Q: What does PET-MAD-S 1.6 (machine-learned potential) give for cubic SrZrO3 (under 3 GPa) (remark: without LO-TO splitting)?
A: The ω_max(Γ) is 583 cm^-1.

Task: estimate the DFT (r2SCAN) result for orthorhombic SrPbTi2O6 (Pmm2) (+3% [001]/[100] shear strain) (remark: without LO-TO splitting).
Answer: ω_max(Γ) 723 cm^-1

Q: What does GFN1-xTB (tight binding) give for lonsdaleite Ge (remark: without LO-TO splitting)?
A: The ω_max(Γ) is 232 cm^-1.
When it is measured, the highest zone-centre phonon is 299 cm⁻¹ (4-layer polytype, powder, Raman).

Task: estimate the DFT (r2SCAN) result for trigonal Al2PAs (P3m1) ((11-20) biaxial strain, ε = -4.5%) (remark: without LO-TO splitting).
Answer: ω_max(Γ) 497 cm^-1

Task: estimate the PBEsol+D3(BJ) result for orthorhombic InAlPSb (Pmm2) (-1.2% strain applied along the [001] axis) (remark: without LO-TO splitting).
Answer: ω_max(Γ) 396 cm^-1

Q: What does SevenNet-0 (machine-learned potential) give for CaF2 (Fm-3m) (remark: without LO-TO splitting)?
A: The ω_max(Γ) is 294 cm^-1.
As measured, it has a highest zone-centre phonon of 323 cm⁻¹ (fluorite, single crystal, 300 K, Raman spectroscopy).

Q: What does PET-OMat-S (machine-learned potential) give for tetragonal TiRuNiIr (P4mm) (remark: without LO-TO splitting)?
A: The ω_max(Γ) is 243 cm^-1.

Task: estimate the DFT (LDA) result for delafossite CuInO2 (R-3m) (remark: without LO-TO splitting).
Answer: ω_max(Γ) 675 cm^-1
When it is measured, the highest zone-centre phonon is 678 cm⁻¹ (3-layer polytype, powder, Raman).

Q: What does rigid-ion Morse (force field) give for orthorhombic SnGe2SiO8 (Pmmm) (remark: without LO-TO splitting)?
A: The ω_max(Γ) is 978 cm^-1.

Task: estimate the DFT-PBE result for Be3La2P4 (P-6m2) (-0.75% biaxial strain in the (0001) plane) (remark: without LO-TO splitting).
Answer: ω_max(Γ) 716 cm^-1

Task: estimate the DFT-PBEsol result for Na3SbS4 (I-43m) (remark: without LO-TO splitting).
Answer: ω_max(Γ) 370 cm^-1

Task: estimate the GFN1-xTB (tight binding) result for trigonal GeSi3 (P3m1) (remark: without LO-TO splitting).
Answer: ω_max(Γ) 445 cm^-1
In the lab, Si0.75Ge0.25 (diamond-type random alloy, Fd-3m) shows a highest zone-centre phonon of 502 cm⁻¹ (film, 300 K, Raman scattering).

Q: What does PET-MAD-S 1.6 (machine-learned potential) give for cubic LiPd2Ga (Fm-3m) (at the lattice parameters of LiPd2Sn) (remark: without LO-TO splitting)?
A: The ω_max(Γ) is 327 cm^-1.

Task: estimate the DFT-PBE result for low quartz (SiO2) ((0001) biaxial strain, ε = -1.5%) (remark: without LO-TO splitting).
Answer: ω_max(Γ) 1133 cm^-1
In the lab, unstrained SiO2 (P3221) shows a highest zone-centre phonon of 1157 cm⁻¹ (1.5 K, infrared reflectivity fit).

Task: estimate the r2SCAN+D3(BJ) result for 2H-WSSe ((0001) biaxial strain, ε = -1%) (remark: without LO-TO splitting).
Answer: ω_max(Γ) 427 cm^-1
As measured, WSSe (Janus 2H-type monolayer, P3m1) has a highest zone-centre phonon of 420 cm⁻¹ (monolayer, 298 K, Raman).

Task: estimate the PET-OMat-S (machine-learned potential) result for Hf3Zr (Pmm2) (+2.4% biaxial strain in the (010) plane) (remark: without LO-TO splitting).
Answer: ω_max(Γ) 136 cm^-1